Q: What does PBEsol give for ZrO2 in C2/m?
A: The V/N is 14.7 Å³ per atom.
When ZrO2 (P21/c) is measured, the volume is 11.73 Å³/atom (298 K, diffraction).